## LaIrGa5 in #123
PBEsol results
volume: 19.0 Å³ per atom

## L12 TiNi3
PBEsol results
volume: 11.2 Å³ per atom
measured: TiNi3 (P63/mmc): volume = 11.67 Å³/atom (diffraction)

## CsLiCu2Br4 in #23, +0.5% uniaxial strain along [100]
r2SCAN results
volume: 32.3 Å³ per atom

## chalcostibite copper antimony disulfide in #62, +3.6% uniaxial strain along [100]
HSE06 results
volume: 21.5 Å³ per atom
measured: unstrained CuSbS2 (Pnma): volume = 20.69 Å³/atom (diffraction)